DFT results

1. monoclinic Pt₂AuAg (No. 10): revPBE mean atomic volume 17 Å3/atom
2. rhombohedral MgPbS₂ (No. 160): WC mean atomic volume 28 Å3/atom
3. rhombohedral ordered AlSe₀.₅S₀.₅ (No. 160), R3m order with 0% unlike pairs: PBE+D3(BJ) mean atomic volume 23 Å3/atom
4. orthorhombic AlB₅N₃P₃ (No. 38): r²SCAN+rVV10 mean atomic volume 13 Å3/atom
5. CoNi3Si8 (Pm-3m), +0.8% biaxial strain in the (110) plane: PBEsol mean atomic volume 13 Å3/atom
6. NbWS4 (Cm), -1% biaxial strain in the (100) plane: r²SCAN+D3(BJ) mean atomic volume 18 Å3/atom
7. cubic Co (No. 225), +2.4% biaxial strain in the (001) plane: PET-OMat-S (machine-learned potential) mean atomic volume 11 Å3/atom; vs measured: unstrained Co (Fm-3m): volume = 11.17 Å³/atom (diffraction)
8. Ruddlesden–Popper Sr3V2O7 (I4/mmm), -1% uniaxial strain along [001]: PBEsol mean atomic volume 12 Å3/atom